DFT results

1. NdNiAs [P6_3/mmc, no. 194], compare: mixture: PBE (remark: 4f levels left out) DFT-PBE atomic volume 19.84 Å^3/atom, formation energy (DFT-PBE) -1.034 eV/atom
2. norsethite barium magnesium carbonate [R-3m, no. 166]: HSE06 calculated E_gap 6.04 eV
3. Be7SiN6 [Pc, no. 7]: r2SCAN formation energy -1.23 eV/atom
4. Y2(CO3)2(SO4) [Fdd2, no. 43]: G0W0@r²SCAN (with r²SCAN's spin-orbit coupling added) calculated minimum direct band gap (G0W0+SOC) 8.80 eV, calculated energy of the minimum direct gap above E_g in G₀W₀ with SO coupling 0.09 eV
5. lanthanum zirconate pyrochlore: r2SCAN (remark: without LO-TO splitting) highest-frequency Γ mode without LO–TO splitting 737 cm⁻¹
6. TlI (thallium iodide) [Fm-3m, no. 225]: HSE06 calculated E_gap 2.59 eV; vs experiment: TlI (Cmcm): band gap = 2.87 eV (single crystal, 2 K, polarised reflectance)
7. K3Ga8Sn [I-4m2]: r2SCAN crystal density 4.32 g/cm3, decomposition energy ΔE_d (compound minus competing phases) 73 meV atom⁻¹, crystal binding energy relative to isolated atoms 2.55 eV/atom, electronic DOS g(E_F) 0.37 per eV per atom
8. TiTaC2 [R-3m, no. 166]: r2SCAN crystal density 9.86 g/cm3, decomposition energy ΔE_d (compound minus competing phases) 10 meV atom⁻¹, crystal binding energy relative to isolated atoms 7.86 eV/atom, electronic DOS g(E_F) 0.28 per eV per atom
9. Ba(OH)I [R3m]: r2SCAN calculated E_gap 4.42 eV
10. Na3TaSe4 [I-43m, no. 217]: HSE06 calculated minimum direct band gap 2.44 eV
11. Ag2SiP2 [I-42d, no. 122]: HSE06 calculated E_gap 0.63 eV
12. FeGaO2(OH)2 [Pm, no. 6]: r²SCAN+rVV10 crystal density 4.95 g/cm3, crystal binding energy relative to isolated atoms 4.61 eV/atom
13. SrPd2Si2 [P4/nmm, no. 129]: r²SCAN, for the best-conducting or the mean polarisation (remark: above a zero of ε1 at 3.20 eV that is too damped to count) lowest plasmon energy (best-conducting or mean polarization) 14.92 eV
14. Ca4In2N [I41/amd]: r²SCAN+rVV10, for the best-conducting or the mean polarisation (remark: above a zero of ε1 at 0.70 eV that is too damped to count) lowest plasmon energy (best-conducting or mean polarization) 10.56 eV
15. FePS [P2_1/c, no. 14]: r2SCAN four-phonon scattering fraction for heat-carrying modes at 300 K from the Boltzmann transport equation with r2SCAN 5 %
16. Ca4Pd7Ge6 [Im-3m]: a learned potential, Reuss's bound at 300 K, on a structure that the potential relaxed and DFT didn't Reuss-averaged bulk modulus B_R at 300 K (ML potential) 83.3 GPa
17. Li2Hg3PbBi4 [P4/mmm, no. 123]: r²SCAN+rVV10 crystal density 10.41 g/cm3, decomposition energy ΔE_d (compound minus competing phases) 46 meV atom⁻¹, crystal binding energy relative to isolated atoms 2.00 eV/atom, electronic DOS g(E_F) 0.33 per eV per atom
18. Y4CI5 [C2/m], wavelength: 633, thickness: 10: r²SCAN+rVV10, for the best-conducting or the mean polarisation lowest plasmon energy (best-conducting or mean polarization) 0.85 eV
19. LaAlGe (lanthanum aluminum germanide) [P6_3/mmc, no. 194]: r2SCAN crystal density 5.58 g/cm3, crystal binding energy relative to isolated atoms 4.58 eV/atom, electronic DOS g(E_F) 0.283 per eV per atom
20. PdBi2 [Fm-3m, no. 225]: r2SCAN r2SCAN square-wire resistivity ρ (w = 8 nm, T = 300 K) 23.3 μΩ-cm
21. ScPtAs [F-43m, no. 216]: r2SCAN net spin moment 0.00 Bohr magnetons per atom
22. Cs2NiSb2 [Cmcm, no. 63]: r²SCAN+rVV10 mean atomic volume 36.1 Å^3/atom
23. BaTl2Bi2Se2 [R-3m, no. 166]: r²SCAN+rVV10 net spin moment 0.00 Bohr magnetons per atom
24. Re2Ga [P6_3/mmc, no. 194]: PBEsol electron-phonon resistivity at 300 K 23.9 μΩ-cm